* Be3Zn2S5 (space group R3m, #160): MACE-MPA-0+D3(BJ) (machine-learned potential) volume 16.1 Å^3/atom
* Pb2HfO4 (space group P42/mbc, #135): PBEsol volume 17.8 Å^3/atom
* AgTl4AlSe8 (space group P-42m): optB88-vdW volume 30.2 Å^3/atom
* ordered Sn0.375Ge0.375Si0.25 (space group Pmm2, #25): PBEsol volume 26.3 Å^3/atom
* Mo4AlPt3 (space group Amm2): r²SCAN+SOC volume 15.1 Å^3/atom
* CsPO3 (space group Immm, #71): PBEsol volume 21.5 Å^3/atom
* hexagonal HfB2: rev-vdW-DF2 volume 9.9 Å^3/atom; vs experiment: volume 9.90 Å³/atom (diffraction)
* CdGe2SeTe2 (space group P3m1, #156): SCAN+rVV10 volume 25.3 Å^3/atom
* PdPtNi2GeSi (space group P4mm, #99), ε_[110] = -0.8%, uniaxial: r²SCAN+rVV10 volume 12.9 Å^3/atom
* Cs3LaSc2S6 (space group Cm, #8): PET-OMat-S (machine-learned potential) volume 28.5 Å^3/atom
* Mo4C3 (space group I4/mmm, #139): r²SCAN volume 11.3 Å^3/atom
* cubic perovskite BaNbO3: SevenNet-0 (machine-learned potential) volume 14.3 Å^3/atom; vs experiment: volume 13.18 Å³/atom (diffraction)